Calculated properties

## Ag$_{2}$InGaTe$_{4}$ (C2)
LDA results
mean atomic volume: 30.5 Å³ per atom

## ZrMoN$_{2}$ (P$\bar{3}$m1), biaxial ε$_{∥}$ = +1%, (11$\bar{2}$0) plane
SevenNet-l3i5 (machine-learned potential) results
mean atomic volume: 11.5 Å³ per atom

## SnPbGe$_{2}$ (Pmm2)
PET-OMat-S (machine-learned potential) results
mean atomic volume: 25.4 Å³ per atom

## Li4NiPdAs4 (C2/m), +0.5% biaxial strain in the (001) plane
PET-OMAD-S (machine-learned potential) results
mean atomic volume: 17.2 Å³ per atom

## ordered Sc$_{0.625}$Al$_{0.375}$N (R$\bar{3}$m), uniaxial [1$\bar{1}$00] strain of -1.5%
SevenNet-l3i5+D3(BJ) (machine-learned potential) results
mean atomic volume: 10.0 Å³ per atom

## simple cubic Bi (Pm-3m)
PBEsol results
mean atomic volume: 33.5 Å³ per atom
experimental value: Bi (R-3m): volume = 35.38 Å³/atom (diffraction)

## anti-K2NiF4-type Ca$_{4}$Sb$_{2}$O, biaxial ε$_{∥}$ = -2%, (001) plane
PET-OMat-S (machine-learned potential) results
mean atomic volume: 25.3 Å³ per atom
experimental value: unstrained Ca4Sb2O (I4/mmm): volume = 25.53 Å³/atom (diffraction)

## Sr$_{4}$Ti$_{3}$O$_{10}$ (I4/mmm), uniaxial [100] strain of -1.6%
rigid-ion Morse (force field) results
mean atomic volume: 12.7 Å³ per atom

## ZrSnS$_{4}$ (P3m1)
PET-OMat-S+D3(BJ) (machine-learned potential) results
mean atomic volume: 22.4 Å³ per atom

## Li$_{3}$V$_{3}$S$_{5}$Se (Cm), biaxial ε$_{∥}$ = -1.5%, (001) plane
PBEsol results
mean atomic volume: 14.5 Å³ per atom

## Co$_{5}$PdNi (Cm), biaxial ε$_{∥}$ = -2%, (001) plane
MACE-MPA-0 (machine-learned potential) results
mean atomic volume: 11.5 Å³ per atom

## tetragonal Ba$_{2}$CoSi$_{2}$O$_{7}$, ferromagnetically ordered
PBEsol results
mean atomic volume: 15.2 Å³ per atom
experimental value: Ba2CoSi2O7 (P-421m): volume = 14.85 Å³/atom (293 K, diffraction)

## Mg (R-3m)
PBEsol results
mean atomic volume: 22.5 Å³ per atom
experimental value: Mg (P63/mmc): volume = 23.24 Å³/atom (diffraction)

## cubic Mn$_{3}$Ga (Fm$\bar{3}$m), uniaxial [110] strain of +4.5%
MACE-MPA-0 (machine-learned potential) results
mean atomic volume: 12.7 Å³ per atom

## Y$_{2}$CdS$_{4}$ (Fd$\bar{3}$m), 1.5 GPa
PET-MAD-S 1.6 (machine-learned potential) results
mean atomic volume: 24.9 Å³ per atom

## LuCuSn (P6$_{3}$mc), biaxial ε$_{∥}$ = -0.8%, (10$\bar{1}$0) plane
r2SCAN results
mean atomic volume: 20.3 Å³ per atom

## NiCoO$_{2}$ (R$\bar{3}$m)
PBE results
mean atomic volume: 9.7 Å³ per atom

## Nb3Mo (Fm-3m)
MACE-MPA-0 (machine-learned potential) results
mean atomic volume: 17.5 Å³ per atom

## ordered W$_{0.5}$Mo$_{0.5}$ (Cmmm), biaxial ε$_{∥}$ = -4.5%, (001) plane
EAM (force field) results
mean atomic volume: 15.0 Å³ per atom

## W$_{2}$MoGe$_{3}$Si$_{3}$ (Cm), biaxial ε$_{∥}$ = +1.5%, (001) plane
PBE results
mean atomic volume: 14.9 Å³ per atom

## TiMoNb$_{3}$Ru$_{5}$ (Pm), uniaxial [100] strain of +1%
PBE results
mean atomic volume: 15.6 Å³ per atom

## cubic SrTiO$_{3}$ (Pm$\bar{3}$m), Pm-3m starting model
rigid-ion Morse (force field) results
mean atomic volume: 12.1 Å³ per atom
experimental value: volume = 11.91 Å³/atom (diffraction)

## Co (Fm$\bar{3}$m)
r2SCAN results
mean atomic volume: 10.9 Å³ per atom
experimental value: volume = 11.13 Å³/atom (diffraction)

## Hf$_{2}$Ag (I4/mmm)
PET-MAD-S 1.6 (machine-learned potential) results
mean atomic volume: 20.4 Å³ per atom